First-principles data

DFT-PBEsol gives LiAgMgTe$_{2}$ (space group C2/m) an average of the 6 shortest interatomic distances from the Mg site of 2.915 angstrom. HSEsol gives an atomically thin sheet of GeSe an ionisation energy of 4.51 eV. EAM (force field) predicts that A15 Mo$_{3}$Pt (biaxially strained by +2% in the (111) plane) has a volume of 16.3 Å³ per atom. Experiment gives unstrained Mo3Pt (Pm-3n) a volume of 15.50 Å³/atom (diffraction). PET-OMAD-S (machine-learned potential) gives SiO$_{2}$ (space group R32) (remark: without LO-TO splitting) a highest phonon wavenumber at q = 0 (without LO–TO splitting) of 1124 cm^-1. Measurements on SiO2 (rutile (stishovite), P42/mnm) find a highest zone-centre phonon of 967 cm⁻¹ (Raman scattering). PBEsol+D3(BJ) predicts that anatase TiO$_{2}$ (space group I4$_{1}$/amd) (biaxially strained by +1% in the (001) plane) (remark: without LO-TO splitting) has a highest phonon wavenumber at q = 0 (without LO–TO splitting) of 605 cm^-1. In experiments on unstrained TiO2 (anatase, I41/amd), the highest zone-centre phonon is 639 cm⁻¹ (powder, Raman). rigid-ion Morse (force field) gives normal spinel Mg2TiO4 (space group Fd-3m) a volume of 10.8 Å³ per atom. GFN1-xTB (tight binding) predicts that B$_{2}$NP (space group R3m) ((0001) plane strained biaxially by +3%, remaining dimensions unchanged) has a lowest zone-center optical phonon frequency (negative if imaginary) of 281.9 cm^-1. PBE+D3(BJ) gives CdSnCu2Se4 (space group C2) a volume of 20.1 Å³ per atom. When CdSnCu2Se4 (I-42m) is measured, the volume is 24.26 Å³/atom (diffraction). WC gives willemite-II Si$_{3}$N$_{4}$ a structural energy difference relative to the P63/m form of 83.40 meV atom⁻¹. DFT-PBE gives TaNbN2 (space group Pm) (+2% biaxial strain in the (001) plane) a distance from Ta to its farthest first-shell neighbor of 2.276 angstrom and an out-of-plane strain normal to (001) of -1.065 %. DFT-PBEsol gives Bi$_{2}$FeAlO$_{6}$ (space group Fm$\bar{3}$m) a volume of 10.6 Å³ per atom. rigid-ion Morse (force field) predicts that Ge$_{3}$SiO$_{8}$ (space group Cmmm) (biaxially strained by +1% in the (001) plane) has a volume of 9.3 Å³ per atom. DFT-PBE gives Cu$_{6}$InSn (space group P4/mmm) (biaxially strained by -1% in the (001) plane) an out-of-plane strain normal to (001) of 1.153 %. PET-OMat-S (machine-learned potential) predicts that Ti$_{2}$VPt (space group Fm$\bar{3}$m) has an isotropic aggregate V$_{P}$ of 4.884 km/s, an isotropic aggregate V$_{S}$ of 2.341 km/s and a Θ$_{D}$ (elastic) of 316.5 K. DFT-r2SCAN gives SrScCu$_{10}$ (space group P6/mmm) (P = 4 GPa) a density of states within about 0.4 eV of the Fermi energy of 0.455 states/eV per atom. DFT-r2SCAN predicts that an atomically thin sheet of Hf$_{3}$S$_{2}$Se$_{2}$Te$_{2}$ (+0.5% in-plane biaxial strain) (remark: doubtful) has a density of states within about 0.2 eV of the Fermi energy of 0.087 states/eV per atom. DFT-PBE predicts that SnSiO4 (space group Pmmm) has an enthalpy of formation of -1.89 eV/atom. WC predicts that Bh CoPt has a net spin moment of 1.10 μB/atom. As measured, CoPt (CuAu type, P4/mmm) has a saturation moment per atom of 1 μB (0 K, ordered state). DFT-PBEsol gives HfSn$_{3}$O$_{6}$ (space group P4/mmm) a conduction-band effective mass of 0.25 m0. DFT-HSE06 gives InAl$_{2}$As$_{2}$Sb (space group Imm2) (uniaxial strain ε = -1% along [001]) a calculated lowest direct bandgap of 1.118 eV. rev-vdW-DF2 gives WMoS$_{4}$ (space group P$\bar{6}$m2) an enthalpy of formation of -1.08 eV/atom. rev-vdW-DF2 gives GaAlB$_{2}$N$_{4}$ (space group Imm2) a cell parameter a of 2.913 angstrom, a lattice parameter b of 12.78 angstrom, a lattice constant c of 5.037 angstrom, a density ρ of 3.089 g/cm3 and a mean nearest-neighbor separation of 1.673 angstrom. DFT-r2SCAN predicts that CsCl-type CsBr (space group Pm$\bar{3}$m) has a shear modulus (VRH average) of 9.46 GPa, an E$_{VRH}$ of 23.59 GPa, a c$_{11}$ of 30.63 GPa, a c$_{12}$ of 8.01 GPa and a c$_{44}$ of 8.39 GPa. Experiment gives it a shear modulus of 8.8 GPa (cubic, 293 K, polycrystal average from single-crystal data), a Young's modulus of 22.4 GPa (polycrystal, 293 K, Hill average computed from single-crystal elastic constants), a C11 of 30 GPa (single crystal, 298 K, adiabatic), a C12 of 8.4 GPa (CsCl structure, single crystal, 298 K, adiabatic, ultrasonic) and a C44 of 7.49 GPa. PBE+D3(BJ) predicts that Ti$_{2}$CS$_{2}$ (space group I4/mmm) (P = 6 GPa) has a calculated energy band gap of 0.00 eV.